When orthorhombic Y2Cu2O5 (space group Pna21, orthorhombic) is calculated with r2SCAN+U, the heat of formation is -2.54 eV atom⁻¹. In experiments on it, the formation enthalpy is -2210 kJ/mol, or -2.545 eV/atom (powder, 298.15 K).
We ran DFT (r2SCAN) on SrCu4O3 (space group Pmmm) and found that its average volume per atom is 12.6 Å3/atom.
We ran r2SCAN+U on monoclinic Cr2VO5 (space group Cc, monoclinic) and found that its mass per unit volume is 4.87 g/cm3 and its energy above the convex hull of competing phases is 23 meV/atom.
When OsCl5 (space group P-1) is calculated with r2SCAN+rVV10, the largest atom-resolved magnetic moment is 1.43 μB, the μ_0M_s is 0.00 T and the magnetic energy difference ΔE = E_other − EFM (lowest-energy other order) is -41 meV per magnetic atom.
When MoCoPt2 (space group C2/m) is calculated with DFT (r2SCAN) (remark: the magnetic order is undecided), the net spin moment is 0.51 μB per atom.
We ran r2SCAN+DMFT at 600 K with a fixed double counting, paramagnetic on tetragonal La10CoPdBi10 (space group P-4, tetragonal) (double counting: fixed, bands: r2scan, kelvin: 600) and found that its DMFT gap in the paramagnetic phase is 0.0 eV, its largest long-lived local moment of the paramagnet along a single axis from dynamical mean-field theory is 1.31 μB and its largest equal-time local moment along one axis in DMFT is 1.64 μB.
We ran r2SCAN+U on triclinic Mg2In2O5 (space group P1, triclinic) (spin-paired calculation) and found that its calculated smallest valence-to-conduction band separation at the same k-point is 2.28 eV.
When Zr3O (space group P63/mmc) is calculated with DFT (r2SCAN), the heat of formation is -1.36 eV atom⁻¹.
We ran r2SCAN+rVV10 on AuSbO (space group P-1) and found that its average volume per atom is 18.7 Å3/atom.
We ran DFT (r2SCAN) on tetragonal Mn5Al2Si3 (space group I4/mmm, tetragonal) and found that its average volume per atom is 13.2 Å3/atom.
When Ca6Pt5RhF24 (space group P-1) is calculated with hybrid DFT (HSE06), the mass per unit volume is 5.80 g/cm3 and the energy above the convex hull of competing phases is 96 meV/atom.
We ran PBEsol+DMFT at 600 K with a fixed double counting, paramagnetic on orthorhombic CaYMnC2 (space group Pnma, orthorhombic) (double counting: fixed, bands: pbesol, kelvin: 600) and found that its DMFT gap in the paramagnetic phase is 0.0 eV, its DMFT mass enhancement is 1.58, its DMFT electronic specific heat coefficient per formula unit is 18.6 mJ/(mol K²), its largest long-lived local moment of the paramagnet along a single axis from dynamical mean-field theory is 0.60 μB and its largest equal-time local moment along one axis in DMFT is 1.89 μB.
When rhombohedral BaIn2Ge6As2 (space group R-3m, rhombohedral) is calculated with DFT (r2SCAN), the heat of formation is -0.33 eV atom⁻¹.
We ran DFT (r2SCAN) on tetragonal MgSc4ON4 (space group I4/m, tetragonal) and found that its B0 is 198 GPa.
When orthorhombic silicon ditelluride (SiTe2) (space group Ibam, orthorhombic) is calculated with rev-vdW-DF2, the net spin moment is 0.00 μB per atom.
When monoclinic LuSc3O6 (space group P21/m, monoclinic) is calculated with DFT (r2SCAN), the net spin moment is 0.00 μB per atom.
We ran r2SCANh on Ca2Ga2O5 (space group Ima2) and found that its net spin moment is 0.00 μB per atom.
When rhombohedral CaSi3S2 (space group R-3m, rhombohedral) is calculated with DFT (r2SCAN), the heat of formation is -0.95 eV atom⁻¹.
We ran HSE06+D3 on triclinic Cu3SnO5 (space group P1, triclinic) and found that its calculated VBM–CBM gap is 2.64 eV.
We ran DFT (r2SCAN) on a (201)-oriented tetragonal Sc2Au4ZnAl surface (space group P4/mmm, tetragonal) (remark: perhaps lowered by a distortion) and found that its specific surface energy is 1.22 J/m².
When orthorhombic Li5CaF7 (space group Cmcm, orthorhombic) is calculated with hybrid DFT (HSE06), the calculated smallest valence-to-conduction band separation at the same k-point is 10.29 eV.
When a (010) slab of orthorhombic tellurium(IV) oxide (TeO2) (space group Pbcn, orthorhombic) is calculated with r2SCAN+D4, the specific surface energy is 0.13 J/m².
When orthorhombic SrInO2(NO2) (space group Pmmn, orthorhombic) is calculated with DFT (r2SCAN), the net spin moment is 0.00 μB per atom.
We ran r2SCAN+U on cubic Fe3MoO6 (space group Ia-3, cubic) and found that its noncollinear stabilization energy relative to the most stable collinear configuration is 2.9 meV per magnetic atom, its stabilisation energy of non-collinear magnetic order at fixed crystal structure is 5.3 meV per magnetic atom, its noncoplanar energy gain ΔE vs. the lowest collinear or coplanar spin arrangement is 1.7 meV per magnetic atom, its stabilization energy of the most stable spin configuration found, collinear or not, relative to the trial's own configuration is 2.9 meV per magnetic atom, its relative spin angle θ for the closest neighbors that are not collinear is 142 ° and its resultant moment per magnetic site with spin orientations relaxed is 0.00 μB.
We ran DFT (PBEsol) on tetragonal VFeAu (space group P4/nmm, tetragonal) and found that its average volume per atom is 13.6 Å3/atom.
We ran DFT (r2SCAN) on monoclinic Cr4Si3 (space group P2, monoclinic) and found that its average volume per atom is 12.4 Å3/atom.
We ran r2SCAN+rVV10 on NiIn2Sb3 (space group Amm2) and found that its average volume per atom is 28.6 Å3/atom.
When tetragonal K4MnGa3O8(OH)4 (space group P-4, tetragonal) is calculated with hybrid DFT (HSE06), the calculated smallest valence-to-conduction band separation at the same k-point is 1.95 eV and the calculated band gap with SOC is 1.87 eV.
We ran r2SCAN+rVV10 on tetragonal copper diiodide (CuI2) (space group P42/nmc, tetragonal) and found that its calculated VBM–CBM gap is 0.00 eV.
We ran r2SCAN+rVV10 on orthorhombic Ta2NiO4Se2 (space group Pmm2, orthorhombic) and found that its average volume per atom is 15.0 Å3/atom.
When monoclinic Tl2NiGeO5 (space group P21, monoclinic) is calculated with r2SCAN+U, the mass per unit volume is 8.01 g/cm3 and the energy above the convex hull of competing phases is 53 meV/atom.
We ran r2SCAN+rVV10 on trigonal Al2GeSiTe6 (space group P-31m, trigonal) and found that its net spin moment is 0.00 μB per atom.